HgGaTeI (P3m1, trigonal), freestanding sheet, N = 3 layers; HSEsol; electron effective mass: 0.13 m_e
Nb₂MoN₃ (P6̄m2, hexagonal), neutral Mo-on-Nb antisite defect (site 2 of 3), 48-atom simulation cell; TM; density of states within about 0.4 eV of the Fermi level: 0.460 states/eV per atom
AgCu₄ (C2/m, monoclinic), (001) surface plane, 4.1-Å-thick slab; MS1; density of states within about 0.2 eV of the Fermi level: 0.298 states/eV per atom
Nd2O2S (P-3m1); HSE; magnetic moment: 1.2 μB/atom
ordered InP₀.₄Sb₀.₆ (Immm, orthorhombic), (010) surface plane, 8.7-Å-thick slab; BEEF-vdW; computed band gap: 0.0 eV
TlZnCl₃ (C2/m, monoclinic), (001) surface plane, 14.6-Å-thick slab; GGA-PBEsol; surface energy: 0.1 J/m2
Ir2Pt (I4/mmm), Ni substituting for Pt, 1 in 9; HSE (remark: doubtful: it includes the strain energy of another functional's geometry); substitution energy: -0.5 eV
Sn₂Ge₂S₃Se₅ (Pm, monoclinic), freestanding sheet, N = 2 layers; HSEsol (remark: doubtful); ionization potential: 6.6 eV
Na5HCl4 (I4/mmm), (100) surface, 5.9 Å film; r²SCAN; computed smallest direct gap: 3.945 eV
LiFeSn2O6 (C2/c), Ru substituting for Fe, 1 in 4; GGA-PBEsol (remark: not the ground state); substitution energy: 1.5 eV
RaCd₂Sb₂ (P3̄m1, trigonal); HSE; computed smallest direct gap: 0.478 eV
BSi2P (I-42d); SevenNet-l3i5 (machine-learned potential); formation energy: -0.1 eV/atom
Al3As2Sb (P63mc); GGA-PBEsol; volume: 25 Å³/atom
Cr₂ZnC (P6₃/mmc, hexagonal); mBEEF (remark: doubtful); largest spin moment on one atom: 1.521 μB
ScZr₂Fe (Pnma, orthorhombic), (001) surface plane, 8.5-Å-thick slab; HSE03; density of states within about 0.2 eV of the Fermi level: 1.026 states/eV per atom
cadmium cyanamide (CdCN₂) (R3̄m, rhombohedral); PET-MAD-S 1.6 (machine-learned potential); volume: 13 Å³/atom [expt.: volume 13.10 Å³/atom (diffraction)]